compound, symmetry, theory, result, measured
hexagonal InGaO3, No. 194, B3LYP, theoretical least direct gap 3.58 eV; theoretical band gap with spin-orbit coupling 3.38 eV; density 6.55 g/cm³; energy above competing phases 29 meV/atom, "InGaO3 (β-Ga2O3 type, C2/m): band gap 3.3 eV (approximate)"
CdSnGeAsP, P1, HSE06, theoretical least direct gap 0.56 eV, -
beta-GaS, -, HSE06, theoretical least direct gap 2.61 eV, "smallest direct gap 2.8 eV (298 K, approximate one-photon absorption edge)"
BiSbS3, No. 62, HSE06+D3, theoretical least direct gap 1.62 eV; density 6.09 g/cm³; energy above competing phases 2 meV/atom, -
Cs2Te, No. 62, HSE06+D3, theoretical least direct gap 2.79 eV; density 4.75 g/cm³; energy above competing phases -157 meV/atom, -
monoclinic Ga2O3, -, HSE06, theoretical least direct gap 4.20 eV; theoretical band gap with spin-orbit coupling 4.18 eV, "smallest direct gap 4.9 eV (β, ARPES), band gap 4.8 eV (approximate)"
Al4SnSb2Te, No. 121, HSE06, theoretical least direct gap 1.73 eV, -
MgBeSn2P4, No. 82, HSE06, theoretical least direct gap 1.95 eV, -
Sr2VCl6, No. 12, r2SCAN+U+rVV10, theoretical least direct gap 3.19 eV, -
Rb2Ti4O9, C2/m, r2SCANh, theoretical least direct gap 4.59 eV; theoretical band gap with spin-orbit coupling 4.51 eV; density 4.04 g/cm³; energy above competing phases -8 meV/atom, -
ordered Sr0.8Ca0.2O, No. 87, HSE06, theoretical least direct gap 4.98 eV, -
Ga2AlN3, No. 44, HSE06, theoretical least direct gap 3.79 eV, "Ga2AlN3 (alloy, P63mc): band gap 4.09 eV (film, photoluminescence peak)"
Cd3TeS2, Cc, HSE06, theoretical least direct gap 1.65 eV, -
Ag2CdSnTe3S, No. 8, HSE06, theoretical least direct gap 0.64 eV; density 5.68 g/cm³; energy above competing phases 23 meV/atom, -
orthorhombic LiGaSe2, -, HSE06, theoretical least direct gap 3.26 eV, "band gap 3.66 eV (at 80 K, from the optical absorption edge, on a single crystal)"
Cd3BeS4, No. 121, HSE06, theoretical least direct gap 2.71 eV; theoretical band gap with spin-orbit coupling 2.68 eV, -